{"compound": "ScGa2N3", "space_group": "Immm", "method": "mTASK", "theoretical bandgap [eV]": 2.75}
{"compound": "As2SO", "space_group": "P-1", "method": "OFR2", "remark": "doubtful: it includes the strain energy of another functional's geometry", "E_mix (ref. AsS and AsO, both C2/m) [meV/atom]": 21.18}
{"compound": "TaMo2", "space_group": "Fd-3m", "method": "AM05", "density of electronic states g(E) within roughly 0.2 eV on either side of the Fermi level [states/eV per atom]": 1.049}
{"compound": "GaAl3AsSb3", "space_group": "P3m1", "method": "PBEsol+D3(BJ)", "frequency of the lowest Γ-point optical mode (negative values denote imaginary frequencies) [1/cm]": 36.85}
{"compound": "AlB3N4", "space_group": "P-43m", "system": "-0.5% uniaxial strain parallel to [110]", "method": "HSE06+BSE", "589 nm refractive index with excitonic contributions included": 2.196}
{"compound": "SrCa2Zn3", "space_group": "P4/mmm", "method": "PET-OMAD-S (machine-learned potential)", "frequency of the lowest Γ-point optical mode (negative values denote imaginary frequencies) [1/cm]": 73.89}
{"compound": "CuSi", "space_group": "Immm", "method": "r²SCAN", "maximum first-shell Cu–neighbour separation r_max [Å]": 2.759}
{"compound": "Pt3SSe3Te2", "space_group": "P3m1", "method": "rev-vdW-DF2", "frequency of the lowest Γ-point optical mode (negative values denote imaginary frequencies) [1/cm]": 20.05}
{"compound": "Sr2CuGa3", "space_group": "Pmm2", "method": "PET-OMAD-S (machine-learned potential)", "frequency of the lowest Γ-point optical mode (negative values denote imaginary frequencies) [1/cm]": 73.39}
{"compound": "Mn2Nb5", "space_group": "R-3m", "method": "optB88-vdW", "density of electronic states g(E) within roughly 0.2 eV on either side of the Fermi level [states/eV per atom]": 0.830}
{"compound": "RbKNaSb", "space_group": "P63mc", "method": "r²SCAN", "remark": "without LO-TO splitting", "highest Γ-point phonon frequency [1/cm]": 147}
{"compound": "Sn2GeSi7", "space_group": "R3m", "method": "GGA-PBEsol", "cell volume per atom [Å³ per atom]": 22.9}
{"compound": "Cd2HgZnSe4", "space_group": "P-4m2", "method": "GGA-PBEsol", "frequency of the lowest Γ-point optical mode (negative values denote imaginary frequencies) [1/cm]": 21.79, "average κ_L at 300 K [W/mK]": 1.581, "lattice thermal conductivity perpendicular to the c axis at 300 K [W/mK]": 1.781, "κ_L along the c axis at 300 K [W/mK]": 1.182, "orientation-averaged phonon thermal conductivity at 300 K for isotopically pure material [W/mK]": 1.597}
{"compound": "Li2Ag2TiS4", "space_group": "C222", "method": "GGA-PBEsol", "E_form [eV atom⁻¹]": -0.81}
{"compound": "Cd3Zn2Se4Te", "space_group": "Cm", "system": "4 GPa", "method": "r²SCAN", "theoretical smallest direct gap [eV]": 1.237}
{"compound": "alpha-SnS", "space_group": "Pnma", "system": "at 1.5 GPa", "expt.": "SnS (herzenbergite, Pnma) at ambient pressure: band gap = 1.1 eV (indirect)", "method": "WC", "theoretical bandgap [eV]": 0.70}
{"compound": "Ga3AlB3N7", "space_group": "R3m", "method": "DD-RSH-CAM", "remark": "doubtful: the k-mesh, or the interpolation on it, may be too coarse", "theoretical smallest direct gap [eV]": 6.048}
{"compound": "Ag2Al2TeS3", "space_group": "C2", "method": "r²SCAN", "average Al-site bond length (4 nearest neighbors) [Å]": 2.350}
{"compound": "Ba2MgAlBO6", "space_group": "R3m", "method": "LMBJ", "m_e* [m_0]": 0.57}
{"compound": "NbNi2Al3", "space_group": "P4/mmm", "method": "PET-OMat-S (machine-learned potential)", "bulk elastic modulus [GPa]": 155}
{"compound": "Au2Ag2In3Sn5", "space_group": "Fmm2", "method": "HISS", "density of electronic states g(E) within roughly 0.4 eV on either side of the Fermi level [states/eV per atom]": 0.312, "E_mix (ref. AuAgIn4 and AuAgSn4, both P4/mmm) [meV/atom]": -9.787}
{"compound": "BeCdZn2S4", "space_group": "R3m", "method": "optB88-vdW", "m_e* [m_0]": 0.20}
{"compound": "NaSbTe2", "space_group": "P4mm", "expt.": "NaSbTe2 (alloy, Fm-3m): band gap = 0.47 eV", "method": "LDA", "remark": "doubtful: the gap is so narrow that the bands may be crossed or inverted", "theoretical bandgap [eV]": 0.11}
{"compound": "Al2PAs", "space_group": "Pmc21", "method": "CAM-B3LYP", "theoretical smallest direct gap [eV]": 5.281}
{"compound": "CaRhCu4", "space_group": "F-43m", "method": "GGA-PBEsol", "frequency of the lowest Γ-point optical mode (negative values denote imaginary frequencies) [1/cm]": 101.8, "e-ph coupling constant": 0.202, "conduction-electron mean free path at 300 K [nm]": 7.933}
{"compound": "palmierite-type Ba3Nb2O8", "space_group": "R-3m", "system": "-3% (10-10) biaxial strain", "method": "HSE06+BSE", "ground-state direct-exciton binding energy [eV]": 1.209, "lowest dipole-allowed exciton energy [eV]": 5.207, "589 nm refractive index with excitonic contributions included": 2.001}
{"compound": "LuCu4In", "space_group": "F-43m", "method": "r²SCAN", "E_form [eV atom⁻¹]": -0.32}
{"compound": "Mo2RuIr5Al4", "space_group": "I4/mmm", "system": "+1.6% uniaxial strain parallel to [100]", "method": "optB88-vdW", "density of electronic states g(E) within roughly 0.4 eV on either side of the Fermi level [states/eV per atom]": 0.324}
{"compound": "CaCu2SiSe4", "space_group": "I-42m", "method": "r²SCAN", "E_form [eV atom⁻¹]": -0.80}
{"compound": "SnTeS4", "space_group": "C2/m", "method": "PET-OMAD-S+D3(BJ) (machine-learned potential)", "frequency of the lowest Γ-point optical mode (negative values denote imaginary frequencies) [1/cm]": 65.42}
{"compound": "Zn2MnI6", "space_group": "P-31m", "method": "r²SCAN", "net magnetic moment μ [Bohr magnetons per atom]": 0.56}
{"compound": "BaSrCu2S2F2", "space_group": "P4mm", "system": "under +1.2% shear between [110] and [001]", "method": "r²SCAN", "⟨d_NN⟩ [Å]": 2.450, "distance from barium to the closest atom in its first coordination shell [Å]": 2.608, "maximum first-shell Ba–neighbour separation r_max [Å]": 2.620}